{"formula": "AlB3N3As", "sg": "Cm", "xc": "vdW-DF2", "density of states within about 0.2 eV of the Fermi level [states/eV per atom]": 0.081}
{"formula": "NbTe", "sg": "P63/mmc", "xc": "rMS-RPBEl", "formation energy [eV per atom]": -0.17}
{"formula": "Ga2SSeTe", "sg": "Cm", "xc": "PET-OMat-S+D3(BJ) (machine-learned potential)", "bulk modulus [GPa]": 31}
{"formula": "ordered Zr0.5Ti0.5O2", "sg": "C2", "case": "biaxially strained by -3% in the (001) plane", "xc": "HSE06", "theoretical smallest direct gap [eV]": 4.264, "expt.": "unstrained Zr0.5Ti0.5O2 (alloy, Pbcn): band gap 3.65 eV (diffuse reflectance at room temperature)"}
{"formula": "BaZrAs2O8", "sg": "C2/m", "xc": "rev-vdW-DF2", "remark": "doubtful: it includes the strain energy of another functional's geometry", "formation energy [eV per atom]": -2.30}
{"formula": "Pb2Ge2STe3", "sg": "R3m", "case": "+3.6% biaxial strain in the (0001) plane", "xc": "LDA", "energy relative to the unstrained cell [meV/atom]": 17.18, "mean in-plane stress, positive in tension [GPa]": 2.716}
{"formula": "TaSnSSe3", "sg": "P3m1", "case": "[11-20], [1-100] shear strain component = +4.5%", "xc": "r2SCAN+D3(BJ)", "mean distance to the nearest neighbour [Å]": 2.587, "shortest distance from Se to its first shell of neighbours [Å]": 2.609, "longest distance from Se to its first shell of neighbours [Å]": 2.681}
{"formula": "ordered Sc0.5Ga0.5N", "sg": "Pmmn", "xc": "PET-OMAD-S (machine-learned potential)", "formation energy [eV per atom]": -1.11}
{"formula": "Ru4Cu3NiP4", "sg": "P-43m", "xc": "BEEF-vdW", "volume [Å³ per atom]": 13.6}
{"formula": "TaNi2B2", "sg": "I4/mmm", "xc": "rVV10", "formation energy [eV per atom]": -0.46}
{"formula": "TlSb2O4Br", "sg": "P4/mmm", "xc": "TASK", "theoretical band gap [eV]": 1.72}
{"formula": "In5GaAs6", "sg": "P31m", "xc": "PET-OMat-S (machine-learned potential)", "longitudinal speed of sound in a polycrystal [km/s]": 3.997, "transverse speed of sound in a polycrystal [km/s]": 2.255, "elastic Debye temperature [K]": 244.2}
{"formula": "SrHfPt2", "sg": "P4/mmm", "xc": "SevenNet-l3i5 (machine-learned potential)", "lowest optical phonon at the zone centre (negative if imaginary) [cm⁻¹]": 52.53}
{"formula": "Ta2V2WFe", "sg": "P4mm", "xc": "PET-OMat-S (machine-learned potential)", "shear modulus (Hill average) [GPa]": 63.52, "Young's modulus (Hill average) [GPa]": 172.8, "elastic constant C11 [GPa]": 306.0, "elastic constant C12 [GPa]": 163.5, "elastic constant C13 [GPa]": 151.2, "elastic constant C33 [GPa]": 310.3}
{"formula": "HfSb2", "sg": "I4/mcm", "xc": "vdW-DF-C09", "formation energy [eV per atom]": -0.45}
{"formula": "ordered Zr0.5Ti0.5Si", "sg": "Pmc21", "xc": "PBEsol", "volume [Å³ per atom]": 16.0}